dicalcium stannate (Ca2SnO4) in Pbam, Ga_{Sn} defect, 1 in 8 | PBEsol | calculated width of the largest electronic gap close to EF: 2.880 eV | calculated electronic gap between occupied and empty levels: 0.000 eV; vs measured: undoped Ca2SnO4 (Pbam): band gap = 5.05 eV
MgCdZnSe3 in P3m1, Ga substituting for Zn (site 2 of 2), 1 in 6 | MS0 (remark: doubtful: the moment doesn't fit the electron count, so bands are partly filled on this k-mesh) | net μ_spin per cell: 0.778 μ_B | largest single-site spin moment (m_max): 0.210 μ_B
CoNiCu6(11-20) surface in P3m1, 3.7 Å film | EAM (force field) | surface energy: 1.9 J/m^2
ullmannite-type IrSbS | r2SCAN+rVV10 | ΔEf: -0.6 eV atom⁻¹
Sc3Pd2Zn, (110) film, about 9 Å thick, with Cu for the outermost Pd | r2SCAN | density of states within about 0.2 eV of the Fermi energy: 0.876 states/eV per atom
Cu3Nb2O8 in P-1 | HSE06 (remark: not the ground state) | calculated electronic gap between occupied and empty levels: 2.921 eV | largest single-site spin moment (m_max): 0.760 μ_B; vs measured: ordered moment = 0.69 μB (triclinic, polar helicoidal magnetic phase, powder, for Cu, 1.6 K)
PtSn2 in P21/c, (010) surface, 13.1 Å film | PBEsol | density of states within about 0.2 eV of the Fermi energy: 0.411 states/eV per atom
cubic spinel germanium(IV) nitride, Rh_{Ge} defect (4-fold site), 1 in 12 | PBEsol (remark: doubtful: the moment doesn't fit the electron count, so bands are partly filled on this k-mesh) | calculated electronic gap between occupied and empty levels: 0.000 eV